Simulation summary

We ran GGA-PBE on AgIn (No. 156) and found that its volume is 22.0 Å³ per atom.
When HfZrCO (No. 156) is calculated with GGA-PBE, the volume is 12.5 Å³ per atom.
We ran rev-vdW-DF2 on TaWSi4 (No. 123) and found that its volume is 14.1 Å³ per atom.
When HfTaC2 (No. 123) is calculated with PET-OMAD-S (machine-learned potential), the volume is 11.5 Å³ per atom.
We ran GGA-PBEsol on ZrTaCu2 (No. 187) and found that its volume is 15.8 Å³ per atom.
When GeS2 (I-42d) is measured, the volume is 22.88 Å³/atom (diffraction). We ran r²SCAN on tetragonal GeS2 (No. 122) and found that its volume is 24.2 Å³ per atom.
When hexagonal NbB2 is calculated with r²SCAN, the volume is 9.2 Å³ per atom.
In the lab, BN (F-43m) at ambient pressure shows a volume of 5.91 Å³/atom (diffraction). When BN (F-43m) (at 4 GPa) is calculated with PW91, the volume is 5.9 Å³ per atom.
We ran MACE-MPA-0 (machine-learned potential) on HfTiC2 (No. 129) and found that its volume is 11.6 Å³ per atom.
In the lab, K2NaRhF6 (Fm-3m) shows a volume of 14.62 Å³/atom (diffraction). When K2NaRhF6 (No. 225) is calculated with GGA-PBEsol, the volume is 14.5 Å³ per atom.
We ran LDA on ScInN2 (No. 129) (2 + 2 superlattice) and found that its volume is 11.5 Å³ per atom.
We ran AM05 on half-Heusler ZrCoBi and found that its volume is 19.2 Å³ per atom.
When CaNi2Ge2 (No. 139) is calculated with GGA-PBEsol, the volume is 16.1 Å³ per atom.
When TiTaCu2 (Fm-3m) is calculated with PET-MAD-S 1.6 (machine-learned potential), the volume is 14.6 Å³ per atom.
When PdAgSnSb (No. 156) is calculated with GGA-PBEsol, the volume is 21.4 Å³ per atom.
When Li5Mg3 (No. 65) is calculated with GGA-PBE, the volume is 20.2 Å³ per atom.
When zinc-blende SiGe is calculated with LDA, the volume is 20.6 Å³ per atom.
We ran GGA-PBEsol on VNbCN (No. 25) and found that its volume is 9.8 Å³ per atom.
Measurements on Ti2N (P42/mnm) find a volume of 12.37 Å³/atom (diffraction). We ran PET-OMAD-S (machine-learned potential) on ε-Ti2N and found that its volume is 12.0 Å³ per atom.
As measured, LaSF (P4/nmm) has a volume of 19.09 Å³/atom (diffraction). We ran LDA on LaSF (P4/nmm) and found that its volume is 18.2 Å³ per atom.
When Cs2TeI6 (Fm-3m) (at 2 GPa) is calculated with GGA-PBEsol, the volume is 38.9 Å³ per atom.
Experimentally, unstrained Ti (P63/mmc) has a volume of 17.66 Å³/atom (diffraction). We ran PW91 on hcp Ti (+3% biaxial strain in the (0001) plane) and found that its volume is 17.8 Å³ per atom.
We ran PET-OMAD-S (machine-learned potential) on Mg2AgAuSb2 (No. 115) and found that its volume is 22.5 Å³ per atom.
Measurements on NiAs (P63/mmc) find a volume of 14.07 Å³/atom (diffraction). We ran PET-OMAD-S (machine-learned potential) on nickeline (NiAs) (P63/mmc) and found that its volume is 14.0 Å³ per atom.